Hf₂ZrTiO₈ (hafnium zirconium titanium oxide) (I4̄2m)
functional: SCAN
calculated smallest direct gap: 4.060 eV

HfSnS₃Se (Cm), ε_biax = +1% in the (001) plane
functional: PBE+D3(BJ)
remark: doubtful
density of states within about 0.2 eV of the Fermi level: 0.095 states/eV per atom

NaFeO₂ (sodium iron oxide) (C2/m), ε_biax = -2% in the (001) plane
functional: AM05
largest spin moment on one atom: 3.467 μB
energy relative to the unstrained cell: 7.435 meV/atom
mean in-plane stress, positive in tension: -5.407 GPa
measured: unstrained NaFeO2 (β, Pna21): ordered moment 4.2 μB (for Fe, 290 K)

Ag₂TaNbO₆ (silver tantalum niobium oxide) (R3), +3.6% (0001) biaxial strain, out-of-plane dimension fixed
functional: TPSS
hole mass (harmonic mean over directions): 2.189 m_e

SnGeSi4N8 (Pm)
functional: PET-OMat-S (machine-learned potential)
shear modulus (Hill average): 78.02 GPa
Young's modulus (Hill average): 205.6 GPa
Poisson's ratio (Hill average): 0.318
Vickers hardness (empirical estimate): 11.78 GPa
longitudinal speed of sound in a polycrystal: 8.408 km/s
transverse speed of sound in a polycrystal: 4.345 km/s

BaFe₂ZrO₆ (barium iron zirconium oxide) (P4/mmm)
functional: MS2
net magnetic moment: 0.20 μB/atom

MnTiO₄ (manganese titanium oxide) (Cmmm)
functional: DFT-LDA
remark: not the ground state
net magnetic moment: 0.50 μB/atom

MgCdTe₂ (magnesium cadmium telluride) (P3m1), ε_biax = +1.5% in the (0001) plane
functional: DFT (PBEsol)
energy relative to the unstrained cell: 2.924 meV/atom
mean in-plane stress, positive in tension: 0.966 GPa
hole mass (harmonic mean over directions): 0.262 m_e

Sc4Sb2O (I4/mmm)
functional: MACE-MPA-0 (machine-learned potential)
volume: 20.0 Å³/atom

Mo₃WS₈ (molybdenum tungsten sulfide) (Imm2), ε_biax = +0.5% in the (010) plane
functional: PBE+D3(BJ)
calculated band gap: 0.79 eV

alpha2-Ti₃Al
functional: PET-MAD-S 1.6 (machine-learned potential)
remark: without LO-TO splitting
highest zone-center phonon frequency: 305 cm-1

Co₂NiSi₆ (cobalt nickel silicide) (P3̄m1), ε_biax = -3.6% in the (0001) plane
functional: SevenNet-0 (machine-learned potential)
remark: without LO-TO splitting
highest zone-center phonon frequency: 402 cm-1

In2O3 (C2/m)
functional: DFT (PBE)
mean distance from the In site to its first shell of neighbours: 2.185 Å

GeSi₃C₃Sn (P3m1)
functional: DFT (PBEsol)
density of states within about 0.2 eV of the Fermi level: 0.153 states/eV per atom

BaSb₂Te₄, isolated sheet
functional: HSE06 hybrid DFT
ionization energy: 5.62 eV

GeSb₂Te₄, isolated sheet
functional: PBE0@PBE
remark: doubtful
electron affinity: 3.86 eV

α-MgCl2 (R-3m), +1.2% biaxial strain in the (0001) plane
functional: MACE-MPA-0+D3(BJ) (machine-learned potential)
lowest optical phonon at the zone centre (negative if imaginary): 152.9 cm⁻¹

MoSeS (P3̄m1), ε_biax = +0.8% in the (0001) plane
functional: r2SCAN+D3(BJ)
mean electron effective mass: 0.57 m_e

intermetallic Co₂Ni (Cm), +3% strain along the [001] axis, no transverse cell relaxation
functional: vdW-DF-cx
density of states within about 0.2 eV of the Fermi level: 1.002 states/eV per atom
spin polarisation near the Fermi level: -69.36 %
largest spin moment on one atom: 1.644 μB

GaS (gallium sulfide) (R3̄m), -3% [11̄00] uniaxial strain
functional: r2SCAN meta-GGA
calculated smallest direct gap: 2.158 eV
measured: GaS (3-layer polytype, R-3m): band gap 2.55 eV (film, room-temperature photoluminescence)

intermetallic RuAl₂ (I4/mmm)
functional: DFT (PBEsol)
elastic constant C44: 173.8 GPa
Poisson's ratio (Hill average): 0.212
longitudinal speed of sound in a polycrystal: 7.455 km/s
transverse speed of sound in a polycrystal: 4.507 km/s
elastic Debye temperature: 620.2 K
measured: RuAl2 (orthorhombic TiSi2 type, Fddd): Debye temperature 520 K (ceramic, from elastic constants, ultrasonic pulse echo)

MgAl₂HfO₆ (magnesium aluminum hafnium oxide) (P4/mmm)
functional: rev-vdW-DF2
hole mass (harmonic mean over directions): 1.796 m_e

Al₂PSb (R3m)
functional: HSE06@PBE
calculated band gap: 1.00 eV

B2 NiAl (Pm3̄m), +3.6% strain along the [001] axis, no transverse cell relaxation
functional: DFT (PBEsol)
mean distance to the nearest neighbour: 2.509 Å
shortest distance from Al to its first shell of neighbours: 2.509 Å
longest distance from Al to its first shell of neighbours: 2.509 Å

WMoSe₂Te₂ (P6̄m2), ε_biax = -2.4% in the (0001) plane
functional: HSE06@PBE
calculated band gap: 1.01 eV

Sn₃GeO₈ (Immm)
functional: DFT (PBEsol)
volume: 11.5 Å³/atom

CuGe₂ (copper germanide) (I4/mmm)
functional: DFT (PBE)
volume: 17.2 Å³/atom

CuAl₂O₄ spinel
functional: WC
remark: doubtful: a missing or small moment may come from starting with too little spin, or none
density of states within about 0.4 eV of the Fermi level: 0.730 states/eV per atom
largest spin moment on one atom: 0.000 μB

Ca₃ZnCu₂O₆ (calcium zinc copper oxide) (P2/m)
functional: SevenNet-0 (machine-learned potential)
volume: 12.2 Å³/atom

SnPb3Ge4 (P3m1)
functional: PET-MAD-S 1.6 (machine-learned potential)
lowest optical phonon at the zone centre (negative if imaginary): 16.47 cm⁻¹

ReO3-type ScF₃
functional: DFT (PBEsol)
volume: 16.2 Å³/atom
measured: volume 16.15 Å³/atom (300 K, diffraction)

Al₇P₄As₂Sb (Cm)
functional: DFT (PBEsol)
remark: doubtful
mean electron effective mass: 0.32 m_e